Computed values

| Formula | Symmetry | Theory | Volume per atom [Å³ per atom] | observed |
|---|---|---|---|---|
| bismuth manganese oxide (BiMnO3) | Pnma | DFT-r2SCAN | 12 | - |
| Sc2WC2 | C2/c | DFT-r2SCAN | 14 | - |
| titanium vanadium oxide (TiV2O7) | Pa-3 | DFT-HSE06 | 16 | - |
| B-Ta2O5 | - | DFT-r2SCAN | 12 | Ta2O5 (Pmmm): volume = 12.73 Å³/atom (diffraction) |
| Zr8Ru3Zn | P422 | DFT-r2SCAN | 20 | - |
| Nb2Be17 intermetallic | R-3m | DFT-r2SCAN | 9 | - |
| Sb8Se3 | R-3m | r2SCAN+rVV10 | 29 | - |
| potassium yttrium sulfide (KY5S8) | C2/m | DFT-HSE06 | 27 | - |
| zinc molybdenum nitride (ZnMoN2) | P6_3mc | DFT-r2SCAN | 10 | - |
| iron iridium oxide (FeIrO4) | Cmmm | r2SCAN+U | 11 | - |
| Tl2BaO2 | R-3m | DFT-r2SCAN | 25 | - |
| TlCrS2 | R3m | DFT-r2SCAN | 21 | volume = 19.80 Å³/atom (diffraction) |
| CaRh2O4 | Pnma | r2SCAN+rVV10 | 11 | volume = 10.48 Å³/atom (diffraction) |
| copper vanadium oxide (CuV5O12) | C2 | DFT-HSE06 | 13 | - |
| Cd4Te3Se | Pmn2_1 | r2SCAN+rVV10 | 33 | - |
| Li6NBr3 | P2_1/c | DFT-r2SCAN | 18 | Li6NBr3 (Fm-3m): volume = 17.59 Å³/atom (diffraction) |